DFT results

1. brannerite-type MnV$_2$O$_6$ (#12), (10-1) surface plane: r2SCAN+U E$_{surf}$ 0.6 J m⁻²
2. Cu$_5$Si$_2$ (#72): DFT (r2SCAN) E$_{form}$ 0.0 eV per atom
3. Li2B3ON3 (Pm): DFT (r2SCAN) volume 8 Å3/atom
4. La$_{12}$Ni$_6$Au (#204): DFT (r2SCAN) incompressibility 42 GPa
5. AgPtAuO$_2$ (#36): DFT (r2SCAN) volume 14 Å3/atom
6. Mg$_2$MnWN$_4$ (#156): DFT (r2SCAN) largest atomic magnetic moment 2.54 Bohr magnetons, spontaneous magnetization 0.00 T, magnitude of the spin polarization at the Fermi level 0.00 %, lowest energy among non-FM spin configurations, referenced to FM -33 meV per magnetic atom
7. Ca$_3$Mn$_2$Si$_4$O$_{14}$ (#15): r2SCAN+U calculated E$_g$^dir 2.25 eV
8. Fe$_2$Be$_{15}$B$_2$ (#166): DFT (r2SCAN) G-modulus 157 GPa, Young's modulus (Y) 355 GPa
9. RbFe$_{12}$Si$_{16}$O$_{48}$ (#5): r2SCAN+U+rVV10 E$_{form}$ -2.5 eV per atom
10. ThZr$_5$Ni$_2$ (#38): DFT (r2SCAN) ρ$_{calc}$ 7.95 g cm⁻³, energy above the lowest-energy combination of other phases 37 meV atom⁻¹, cohesive energy of the solid 5.65 eV per atom, DOS at E$_F$ 1.22 per eV per atom
11. Sr2V5O9 (P4/mmm): DFT (r2SCAN) volume 11 Å3/atom
12. ZnFe$_5$O$_8$ (#216): r2SCAN+U volume 11 Å3/atom
13. BiNbO$_4$ (#36): SCAN calculated E$_g$ 3.0 eV [lab value: BiNbO4 (phase not stated): band gap = 2.6 eV]
14. T′-phase Nd$_2$CuO$_4$: DFT (r2SCAN) volume 14 Å3/atom [lab value: volume = 13.57 Å³/atom (293 K, diffraction)]
15. alpha-Fe$_2$O$_3$: hybrid DFT (HSE06) calculated E$_g$^dir 3.44 eV, ρ$_{calc}$ 5.28 g cm⁻³ [lab value: smallest direct gap = 2.58 eV (corundum, photoelectrochemical spectral response), density = 5200 kg/m³ (hematite, 293 K)]
16. AcSbS$_3$ (#19): r2SCAN+rVV10 E$_{form}$ -1.4 eV per atom
17. Ti$_5$Co$_8$Rh$_2$In$_5$ (#87): DFT (r2SCAN) G-modulus 84 GPa, Young's modulus (Y) 214 GPa
18. monoclinic ScOF (#14): DFT (r2SCAN) ρ$_{calc}$ 3.88 g cm⁻³, energy above the lowest-energy combination of other phases -28 meV atom⁻¹, cohesive energy of the solid 6.64 eV per atom
19. CrV$_3$O$_8$ (#5), transition: Curie: HSE06 fit to orders, Monte Carlo Curie point from an HSE06 fit to magnetic orderings 87 K
20. GaRhWO$_6$ (#102): r2SCANh E$_{form}$ -1.8 eV per atom
21. V$_3$(BO$_3$)$_2$ (#58), double counting: following, bands: pbesol, kelvin: 600: PBEsol+DMFT at 600 K, paramagnetic paramagnetic DFT+DMFT gap 3.2 eV, maximum persistent local moment μ$_{loc}$ (one Cartesian component, paramagnetic DMFT) 2.95 Bohr magnetons, largest DMFT instantaneous local moment m$_{inst}$ along the spin quantisation axis 3.02 Bohr magnetons
22. W$_3$As$_4$Se$_{12}$ (#157), (10-13) surface plane: r2SCAN+rVV10 (remark: may be polar) E$_{surf}$ 0.6 J m⁻²
23. Hf3Ti4Fe16Sb (P-43m): DFT (r2SCAN) ρ$_{calc}$ 8.69 g cm⁻³, energy above the lowest-energy combination of other phases 9 meV atom⁻¹, cohesive energy of the solid 5.01 eV per atom, DOS at E$_F$ 0.49 per eV per atom
24. Cu$_6$GeWS$_8$ (#216): DFT (r2SCAN) volume 19 Å3/atom [lab value: Cu6GeWS8 (P63mc): volume = 18.98 Å³/atom (diffraction)]